PBEsol predicts that ordered Al0.8In0.2P0.4Sb0.6 in Imm2 (uniaxial strain ∥ [001]: +0.75%) has a cell volume per atom of 26.4 Å3/atom.

vdW-DF2 predicts that CsRbMgI4 in I4mm has a cell volume per atom of 47.0 Å3/atom.

AM05 gives HfFeRhIn in F-43m a cell volume per atom of 15.5 Å3/atom.

r2SCAN gives Co6NiGe4 in P3m1 (remark: doubtful) a cell volume per atom of 12.3 Å3/atom.

PET-OMAD-S+D3(BJ) (machine-learned potential) gives C12H12N2Te2 in P-1 (at 3 GPa) a cell volume per atom of 9.1 Å3/atom. As measured, C12H12N2Te2 (P-1) at ambient pressure has a volume of 11.63 Å³/atom (93 K, diffraction).

MACE-MPA-0 (machine-learned potential) gives ordered Cs0.5Rb1.5PBr5 in Pmm2 a cell volume per atom of 39.7 Å3/atom.

r2SCAN gives Ba4Hg2AsP3 in P1 (Cm order with 44% unlike pairs) a cell volume per atom of 31.4 Å3/atom.

HISS predicts that Zr2Nb2B3 in C2/m has a cell volume per atom of 14.9 Å3/atom.

PBEsol predicts that cobalt metastannate (CoSnO3) in R-3 (uniaxial strain ∥ [0001]: -2%) has a cell volume per atom of 11.1 Å3/atom.

HISS predicts that Sn5C4O in R-3m has a cell volume per atom of 13.5 Å3/atom.

PET-OMAD-S+D3(BJ) (machine-learned potential) gives WSeTe in C2/m (C2/m site ordering, fraction of unlike pairs = 55%) a cell volume per atom of 21.1 Å3/atom.

LDA predicts that SrVNiAs2 in I-4m2 has a cell volume per atom of 18.3 Å3/atom.

SCAN+rVV10 gives Ag4Mg5Ga in P4/mmm (remark: doubtful: it relaxed to a cell whose proportions differ from the given one's by over 8%) a cell volume per atom of 17.5 Å3/atom.

optPBE-vdW gives Ca2LaPt2PdPb3 in Amm2 a cell volume per atom of 24.7 Å3/atom.

PBEsol predicts that yttrium orthotantalate (YTaO4) in I41/a (at 20 GPa) has a cell volume per atom of 10.8 Å3/atom. When YTaO4 (P2/c) at ambient pressure is measured, the volume is 12.21 Å³/atom (diffraction).

r2SCAN gives Nb3Si2 in P4/mbm a cell volume per atom of 15.9 Å3/atom.

PBEsol gives VBPO in P4/nmm a cell volume per atom of 11.7 Å3/atom.

PBEsol gives scheelite-type barium tungsten oxide (uniaxial strain ∥ [001]: -2.4%) a cell volume per atom of 16.4 Å3/atom.

GFN1-xTB (tight binding) gives Pb5Sn2Te7 in Immm (Immm site ordering, fraction of unlike pairs = 43%) a cell volume per atom of 28.6 Å3/atom.

PBEsol predicts that NiAgCu12Ge2 in Imm2 (biaxially strained by -2.4% in the (001) plane) has a cell volume per atom of 11.8 Å3/atom.

rev-vdW-DF2 predicts that ordered HfTaS2.5Se1.5 in P3m1 (at 3 GPa) has a cell volume per atom of 20.1 Å3/atom.

PBEsol predicts that Na2SnTe3 in Cmc21 has a cell volume per atom of 38.3 Å3/atom.

PBEsol predicts that MgPb3SnTe5 in R-3m (R3m order with 14% unlike pairs) has a cell volume per atom of 31.5 Å3/atom.

r2SCAN predicts that GaAl2N2As in P3m1 (biaxially strained by -0.75% in the (10-10) plane) has a cell volume per atom of 13.8 Å3/atom.

PET-OMat-S (machine-learned potential) predicts that Pb2Cd4Se3Te3 in Cm has a cell volume per atom of 35.4 Å3/atom.

BEEF-vdW predicts that TiMo3 in Fm-3m (biaxially strained by +3% in the (111) plane) has a cell volume per atom of 16.3 Å3/atom.

r2SCAN predicts that Hf2RhNi3Al2 in P3m1 has a cell volume per atom of 14.7 Å3/atom.

LAK gives K2Au2ZrTe4 in C222 a cell volume per atom of 34.5 Å3/atom.

rev-vdW-DF2 gives ordered WPbS2.5Se1.5 in P3m1 (at 1.5 GPa) (remark: doubtful: this method may have relaxed the cell to another structure than the given one) a cell volume per atom of 20.9 Å3/atom.

r2SCAN gives beta-niobium hemicarbide a cell volume per atom of 14.0 Å3/atom.

r2SCAN predicts that In4AlN4As in R3m has a cell volume per atom of 16.6 Å3/atom.

PBEsol gives PbSi6CGe6 in Cm a cell volume per atom of 20.2 Å3/atom.